| Formula | Space group | Case | Method | Remark | Result | observed |
|---|---|---|---|---|---|---|
| Ra2LuBiO6 | C2/m | fixed Ra2LaBiO6 cell | v2-sregTM | - | calculated direct gap Eg,dir 1.151 eV | - |
| CsKH2S2 | Pm | - | PET-OMat-S (machine-learned potential) | - | bulk modulus 11 GPa | - |
| VZn2Ga | P4/mmm | - | SCAN | doubtful: it includes the strain energy of another functional's geometry | formation energy per atom -0.20 eV atom⁻¹ | - |
| HfNb3Se6 | R-3 | - | HSE06 | - | calculated direct gap Eg,dir 1.149 eV | - |
| LaRhGa5 | P4/mmm | - | HSE06 | doubtful: it includes the strain energy of another functional's geometry | formation energy per atom -0.67 eV atom⁻¹ | - |
| WVSi2 | P4mm | - | LAK | - | formation energy per atom -0.25 eV atom⁻¹ | - |
| InTaO4 (indium tantalate) | I41/a | - | MACE-MPA-0+D3(BJ) (machine-learned potential) | - | formation energy per atom -2.46 eV atom⁻¹ | - |
| D022 VPd3 | I4/mmm | (001) in-plane biaxial strain of -1% | HISS | - | D(E) averaged from about 0.2 eV below to about 0.2 eV above EF 0.281 states/eV per atom; spin polarization near the Fermi level -28.74 %; largest local spin magnetic moment μ_spin 2.436 Bohr magnetons | - |
| Ir3Cu | Pmmm | - | optB88-vdW | - | D(E) averaged from about 0.2 eV below to about 0.2 eV above EF 0.939 states/eV per atom; average vF 3.928 10⁵ m/s; direction-averaged Drude plasma frequency 6.252 eV; product of resistivity and electron mean free path, averaged over directions 6.550 10⁻¹⁶ Ω m² | - |
| SrCu2Te2 | I4/mmm | +2.4% uniaxial deformation along [100] | PBEsol | - | strain energy 3.610 meV atom⁻¹; uniaxial stress (+ tensile, − compressive) 2.093 GPa | - |
| In2NbVO8 | P2 | - | LAK | doubtful: it includes the strain energy of another functional's geometry | formation energy per atom -2.44 eV atom⁻¹ | - |
| C | Fd-3m | - | PBEsol | - | atomic volume 5.6 A^3/atom | volume 5.67 Å³/atom (diffraction) |